Simulation summary

Sc₂RuPt (P4/mmm) (under biaxial strain of +2% in the (100) plane) was studied in hybrid DFT (HSE06), where its lowest optical phonon at the zone centre (negative if imaginary) equals 122.7 cm⁻¹. Within DFT (PBEsol), CaHN (I4mm) (remark: without LO-TO splitting) is found to have a highest zone-center phonon of 3278 cm-1. Within SevenNet-0 (machine-learned potential), TaRhNi4 (F-43m) (-0.75% biaxial strain in the (001) plane) is found to have an energy relative to the unstrained cell of 1.001 meV/atom and a mean in-plane stress, positive in tension of -1.766 GPa. Within HISS, Sc₂YAl₂N₅ (R3m) is found to have a theoretical band gap of 1.70 eV. RuB2 (Pmmn) (-0.5% biaxial strain in the (010) plane) was studied in DFT (PBEsol), where its electron-phonon coupling constant λ equals 0.383 and its electrons' mean free path at 300 K equals 8.688 nm. Experimentally, unstrained RuB2 (Pmmn) has an electron–phonon coupling constant of 0.37 (polycrystal, by McMillan's formula, McMillan formula). Ba₄SbCl₅ (Immm) was studied in rMS-RPBEl, where its formation energy equals -2.19 eV/atom. γ′-Pt₃Al (under uniaxial strain of -2.25% in the [111] direction) was studied in mBEEF, where its density of states within about 0.2 eV of the Fermi level equals 0.560 states/eV per atom, its mean Fermi velocity equals 4.080 10⁵ m/s, its energy relative to the unstrained cell equals 8.628 meV/atom and its uniaxial stress, positive in tension equals -8.770 GPa. PbAl₂HfSe₆ (R3̄) was studied in DFT (r2SCAN), where its highest zone-centre vibration of the computed cell equals 319.0 cm⁻¹. Within PET-OMAD-S (machine-learned potential), TaVC₂ (Pmmn) is found to have a volume of 9.9 Å³/atom. CaZr2Ag2 (I4/mmm) was studied in rev-vdW-DF2, where its volume equals 23.6 Å³/atom. Within PET-OMat-S (machine-learned potential), CuAsSe (Pnma) is found to have a volume of 22.1 Å³/atom. Experimentally, CuAsSe (Pbcn) has a volume of 21.29 Å³/atom (diffraction). Within PET-OMAD-S (machine-learned potential), RbTlS (R3m) is found to have a formation energy of -0.70 eV/atom. Fe6Al3VSi2 (Cmmm) (-0.8% uniaxial strain along [001]) was studied in PET-OMat-S (machine-learned potential) (remark: without LO-TO splitting), where its highest zone-center phonon equals 402 cm-1. Pd₅Ga (P6̄2m) was studied in DFT (r2SCAN), where its resistivity from phonons at 300 K (in the basal plane) equals 12.18 μΩ cm, its resistivity from phonons at 300 K (along c) equals 17.77 μΩ cm, its electron-phonon coupling constant λ equals 0.232 and its electrons' mean free path at 300 K equals 10.91 nm. Within Stillinger-Weber (force field), ordered CdS₀.₂Se₀.₆Te₀.₂ (R3m) (at 4 GPa) is found to have a volume of 26.4 Å³/atom. Within DFT (r2SCAN), ordered In₀.₂₅Ga₀.₇₅P₀.₇₅As₀.₂₅ (Amm2) (under uniaxial strain of +0.5% in the [001] direction) is found to have a volume of 22.2 Å³/atom. Within DFT (LDA), ilmenite-type CaSnO₃ ((0001) biaxial strain, ε_∥ = +2%, ε_⊥ = 0) is found to have an energy relative to the unstrained cell of 12.19 meV/atom and a mean in-plane stress, positive in tension of 7.115 GPa. Within r2SCAN+D3(BJ), MgO (Fm-3m) is found to have a theoretical band gap of 5.75 eV. When MgO (Fm-3m) is measured, the band gap is 7.8 eV (magnesia). Within DFT (r2SCAN), BeZnCd4S6 (Cm) is found to have a theoretical smallest direct gap of 2.174 eV. Within DFT (PBEsol), TlMgAlI₂Br₄ (C2) is found to have a formation energy of -1.18 eV/atom. Within DFT (PBEsol), ordered Mg₀.₆Zn₀.₄O (R3̄m) is found to have a lowest optical phonon at the zone centre (negative if imaginary) of 91.85 cm⁻¹, a mean electronic relative permittivity of 3.918, a long-wavelength refractive index (mean over directions) of 1.979 and a birefringence (extraordinary less ordinary index) of -0.021. Na₂CaHfTe₄ (P2/m) (under biaxial strain of -2.4% in the (001) plane) was studied in hybrid DFT (HSE06), where its theoretical smallest direct gap equals 0.662 eV, its energy relative to the unstrained cell equals 7.913 meV/atom and its mean in-plane stress, positive in tension equals -1.776 GPa. Within HSE06+D3, fluorite-type SrCl2 (Fm-3m) (-1.6% uniaxial strain along [110]) (remark: without LO-TO splitting) is found to have a highest zone-center phonon of 185 cm-1. Within DFT (r2SCAN), Ge₅C₃ (Cm) (under biaxial strain of -1% in the (001) plane) is found to have a lowest optical phonon at the zone centre (negative if imaginary) of 84.89 cm⁻¹. Within DFT (r2SCAN), CsTl2BiF6 (R3) is found to have a lowest optical phonon at the zone centre (negative if imaginary) of 47.27 cm⁻¹. Within DFT (LDA), ordered In₀.₇₅Al₀.₂₅Sb (Pmm2) is found to have a volume of 32.6 Å³/atom. Within PET-OMat-S (machine-learned potential), ordered Ga₀.₂₅Al₀.₇₅P₀.₇₅Sb₀.₂₅ (Cm) is found to have a formation energy of -0.39 eV/atom. Ta3Nb5 (P4/mmm) was studied in DFT (PBEsol) (remark: without LO-TO splitting), where its highest zone-center phonon equals 211 cm-1. InAlSe₃ (C2/m) (at 1.5 GPa) was studied in rVV10 (remark: without LO-TO splitting), where its highest zone-center phonon equals 371 cm-1. Within PET-OMat-S (machine-learned potential), ordered Zn₀.₅Mg₀.₅Se₀.₂₅Te₀.₇₅ (R3m) is found to have a lowest optical phonon at the zone centre (negative if imaginary) of 30.22 cm⁻¹. Within TASK, InAl3SbAs3 (Pm) is found to have a hole mass (harmonic mean over directions) of 0.307 m_e. LiZn₂GaS₄ (I4̄2m) (at 10 GPa) was studied in r2SCAN0, where its volume equals 17.4 Å³/atom.